## RuRh2Pt [I-4m2]
PBEsol results
calculated band gap E_g: 0.0 eV

## ordered Sc0.5Al0.5N [R3m]
PBEsol results
calculated band gap E_g: 2.9 eV

## CsLiMnTe2 [I-4m2]
HSE06 results
remark: not the ground state
calculated band gap E_g: 2.3 eV

## K2PdC2 [P-3m1]
GW (G0W0@HSE06) results
calculated band gap E_g: 2.7 eV
experiment: optical gap 2.55 eV (at the absorption edge's inflection point, at an unstated temperature, by diffuse reflectance, on a powder)

## luzonite-type In0.25Ga0.75N, +2% uniaxial deformation along [110], cell otherwise fixed
r2SCAN+rVV10 results
calculated band gap E_g: 1.2 eV
experiment: In0.25Ga0.75N (alloy, wurtzite, P63mc): band gap 2.71 eV (film, spectroscopic ellipsometry)

## BaSrMgP2 [Cmc2_1]
HSE06 results
calculated band gap E_g: 1.7 eV

## ScAl2N3 [P-6m2], +1.5% axial strain in the [1-100] direction
AM05 results
calculated band gap E_g: 2.4 eV

## 6H-ZnS [P63mc], at 3 GPa
r2SCAN results
calculated band gap E_g: 2.9 eV
experiment: ZnS (6H, P63mc) at ambient pressure: band gap 3.84 eV

## V5Cu [Cmmm]
HISS results
calculated band gap E_g: 0.0 eV

## MgHg3Se4 [P-43m]
evGW0@r2SCAN results
calculated band gap E_g: 0.5 eV

## NbTe2Br2 [P-1], under biaxial strain of +3% in the (001) plane
M06-HF results
calculated band gap E_g: 5.9 eV

## BaYPd2Al4 [Amm2]
r2SCAN results
calculated band gap E_g: 0.0 eV

## CuAl2Se3Br [Cm]
HSE06 results
calculated band gap E_g: 2.4 eV

## InGa2 [Fd-3m], cell parameters taken from MgGa2
PBEsol results
calculated band gap E_g: 0.0 eV

## ordered NbSi0.25Ge0.75Se [I-42m]
r2SCAN+D3(BJ) results
calculated band gap E_g: 0.0 eV

## K3In2I5 [C2/m]
HSEsol results
calculated band gap E_g: 3.1 eV

## ordered In0.625Al0.125Ga0.25N [Cm]
PBEsol results
calculated band gap E_g: 0.2 eV

## MoFe2Ni [P4/mmm], external pressure of 2.5 GPa
PBEsol+DMFT results
calculated band gap E_g: 0.0 eV

## YTi2N3 [P-3m1]
rev-vdW-DF2 results
calculated band gap E_g: 0.0 eV

## BaRhIrSn2 [I-4m2]
r2SCAN+rVV10+SOC results
calculated band gap E_g: 0.0 eV

## LiSrCuF6 [P312]
LDA results
calculated band gap E_g: 0.9 eV

## CdCl2-type anhydrous magnesium chloride, strained +5.4% in shear between [1-100] and [11-20]
optPBE-vdW results
calculated band gap E_g: 5.4 eV
experiment: unstrained MgCl2 (R-3m): band gap 9.2 eV

## monoclinic indium digermanate, under biaxial strain of +0.5% in the (001) plane
GAM results
calculated band gap E_g: 1.8 eV
experiment: unstrained In2Ge2O7 (C2/m): band gap 4.43 eV

## TiAs2O6ClF [P3]
HSE06+D3 results
calculated band gap E_g: 5.0 eV